DFT results

WReS4 (tungsten rhenium sulfide), 2D sheet, in-plane uniaxial ε = -2%, ⊥ shortest lattice translation; PBE; electron work function 4.2 eV
monoclinic BaPbSn2S4 (barium lead tin sulfide) (C2/m), +1% equibiaxial strain in (010); PBEsol; lattice parameter along the a axis 14.02 Å; cell parameter along the b axis 4.176 Å; c lattice constant 7.475 Å; ρ_calc 5.485 g/cc; mean nearest-neighbour distance 2.850 Å; shortest Pb–neighbor distance in the first coordination shell 2.959 Å
La2Au4GaSb (R-3m), +1.2% biaxial strain in the (10-10) plane; PET-MAD-S 1.6 (machine-learned potential); cell volume per atom 23 A^3/atom
zinc-blende AlP (F-43m); PBEsol; calculated band-gap energy 1.5 eV [measured: band gap = 2.45 eV (300 K, indirect absorption edge)]